Q: What does hybrid DFT (HSE06) give for B2CaO4 (space group Cccm, No. 66)?
A: The calculated direct gap E_g,dir is 7.357 eV.

Task: estimate the hybrid DFT (HSE06) result for O16TaV3Zn6 (space group Cm, No. 8).
Answer: highest Gamma-point phonon wavenumber of the calculated cell 916.9 cm-1 and energy relative to the composition-weighted average of Zn3V2O8 and Zn3Ta2O8 in their Cmce forms -0.998 meV atom⁻¹

Q: What does rev-vdW-DF2 give for P2Te (space group P21/m)?
A: The mean density of states in a window of roughly ±0.2 eV centred on E_F is 0.080 states/eV per atom.

Experiment gives PbTe (Fm-3m) a volume of 33.90 Å³/atom (diffraction).
Task: estimate the DFT-PBEsol result for PbTe (space group P63/mmc, No. 194).
Answer: average volume per atom 34 Å3/atom

Q: What does r2SCAN+D3(BJ) give for GaO4V (space group I41/a, No. 88) (remark: doubtful: it relaxed to a cell whose proportions differ from the given one's by over 8%)?
A: The formation enthalpy is -2.2 eV atom⁻¹.

Q: What does hybrid DFT (HSE06) give for CdCu2S2SiTe2 (space group C2, No. 5) (+1% axial strain in the [001] direction)?
A: The lowest zone-centre optic mode frequency (negative when imaginary) is 53.13 cm-1.

Task: estimate the DFT (r2SCAN) result for Ba2GaTaO6 (space group Fm-3m).
Answer: volumetric mass density 7.876 g/cc, mean NN distance 2.173 Å, cell length a 8.062 Å and average of the 6 shortest interatomic distances from the Ga site 2.031 Å

Task: estimate the MACE-MPA-0 (machine-learned potential) result for Bi2O7Sr2 (space group Imma, No. 74).
Answer: formation enthalpy -1.9 eV atom⁻¹

Task: estimate the DFT (LDA) result for SeTe2 (space group P1, No. 1) (under biaxial strain of +1% in the (001) plane, other dimensions fixed).
Answer: energy difference ΔE with respect to the unstrained lattice 2.162 meV atom⁻¹ and average in-plane stress (tensile positive) 1.145 GPa

Task: estimate the PET-MAD-S 1.6 (machine-learned potential) result for BiInF4 (space group C2/c).
Answer: formation enthalpy -2.3 eV atom⁻¹

Q: What does DFT-PBEsol give for alpha-Sn (space group Fd-3m, No. 227) (+1.6% axial strain in the [001] direction)?
A: The mean density of states in a window of roughly ±0.2 eV centred on E_F is 0.073 states/eV per atom, the energy difference ΔE with respect to the unstrained lattice is 0.896 meV atom⁻¹ and the longitudinal stress in uniaxial tension (+) or compression (−) is 0.621 GPa.

Q: What does hybrid DFT (HSE06) give for CuIr2Y2 (space group Immm, No. 71)?
A: The lowest zone-centre optic mode frequency (negative when imaginary) is 85.88 cm-1.